1. wurtzite gallium nitride (space group #186), uniaxial strain ∥ [11-20]: +1.5%: PET-OMat-S (machine-learned potential) (remark: without LO-TO splitting) ω_max(Γ) 666 1/cm [measured: unstrained GaN (P63mc): highest zone-centre phonon = 692 cm⁻¹ (300 K, inelastic x-ray scattering)]
2. CdHgSSe (space group #156), +2% isotropic strain within the (0001) plane: MACE-MPA-0 (machine-learned potential) (remark: without LO-TO splitting) ω_max(Γ) 216 1/cm
3. zinc blende indium phosphide, uniaxial strain ∥ [110]: -1%: SevenNet-0+D3(BJ) (machine-learned potential) (remark: without LO-TO splitting) ω_max(Γ) 280 1/cm [measured: unstrained InP (zinc blende (B3), F-43m): highest zone-centre phonon = 306.9 cm⁻¹ (confocal micro-Raman)]
4. InGaPAs (space group #160), uniaxial strain ∥ [0001]: +0.75%: DFT-PBEsol (remark: without LO-TO splitting) ω_max(Γ) 312 1/cm
5. CuAu-ordered InGaSb2, +1% biaxial strain parallel to (001), zero out-of-plane strain: DFT (LDA) (remark: without LO-TO splitting) ω_max(Γ) 199 1/cm
6. cubic perovskite potassium nickel trifluoride, -0.8% isotropic strain within the (001) plane: RPBE (remark: doubtful; without LO-TO splitting) ω_max(Γ) 391 1/cm [measured: unstrained KNiF3 (Pm-3m): highest zone-centre phonon = 448 cm⁻¹ (at room temperature, by infrared reflectivity)]
7. B4N3P (space group #187): MACE-MPA-0+D3(BJ) (machine-learned potential) (remark: without LO-TO splitting) ω_max(Γ) 1605 1/cm
8. Li3La (space group #123): PET-OMat-S (machine-learned potential) (remark: without LO-TO splitting) ω_max(Γ) 312 1/cm
9. NaMgSb (space group P4/nmm): DFT-PBEsol (remark: without LO-TO splitting) ω_max(Γ) 280 1/cm
10. PbSiAs2 (space group #160), -1.5% isotropic strain within the (0001) plane: MACE-MPA-0+D3(BJ) (machine-learned potential) (remark: without LO-TO splitting) ω_max(Γ) 372 1/cm
11. SnS2 (tin disulfide), two-dimensional (2D) nanosheet, εxx = +4%, other strain components zero, x ∥ shortest lattice vector: DFT-PBEsol (remark: without LO-TO splitting) ω_max(Γ) 344 1/cm
12. SnSe (tin monoselenide) (space group #129): DFT (LDA) (remark: without LO-TO splitting) ω_max(Γ) 134 1/cm
13. cubic potassium antimonide (space group #225): MACE-MPA-0 (machine-learned potential) (remark: without LO-TO splitting) ω_max(Γ) 125 1/cm
14. GeSb2Te4 (GST124) (space group #119): DFT-PBE (remark: without LO-TO splitting) ω_max(Γ) 99 1/cm [measured: GeSb2Te4 (alloy, R-3m): highest zone-centre phonon = 172.5 cm⁻¹ (film, Raman scattering at 633 nm)]
15. NiAg (space group #166), uniaxial strain ∥ [0001]: +0.5%: EAM (force field) (remark: without LO-TO splitting) ω_max(Γ) 221 1/cm
16. SrPbNb2O6 (space group #123): DFT-r2SCAN (remark: without LO-TO splitting) ω_max(Γ) 615 1/cm
17. Ba2SbTaO6 (space group R-3): DFT-PBE (remark: without LO-TO splitting) ω_max(Γ) 735 1/cm
18. Ba2ZrTiO6 (space group #123), -0.5% isotropic strain within the (100) plane: DFT-PBEsol (remark: without LO-TO splitting) ω_max(Γ) 711 1/cm
19. Mo2S3Te (space group #156), uniaxial strain ∥ [0001]: +0.75%: PBE+D3(BJ) (remark: without LO-TO splitting) ω_max(Γ) 451 1/cm
20. tetragonal hafnia: CHGNet 0.3.0 (machine-learned potential) (remark: without LO-TO splitting) ω_max(Γ) 654 1/cm [measured: HfO2 (P21/c): highest zone-centre phonon = 773 cm⁻¹ (Raman scattering)]
21. Ba2IrO4 (space group I4/mmm), +3% uniaxial strain along [100], other dimensions held: DFT (LDA) (remark: without LO-TO splitting) ω_max(Γ) 618 1/cm
22. LiNbO3-type manganese metastannate: PET-OMat-S (machine-learned potential) (remark: without LO-TO splitting) ω_max(Γ) 628 1/cm
23. ZrPtS2Se2 (space group #6), fixed TiPtS2Se2 cell: PBE+D3(BJ) (remark: without LO-TO splitting) ω_max(Γ) 355 1/cm
24. marcasite-type ruthenium diantimonide, +1.5% isotropic strain within the (100) plane: DFT-PBE (remark: without LO-TO splitting) ω_max(Γ) 227 1/cm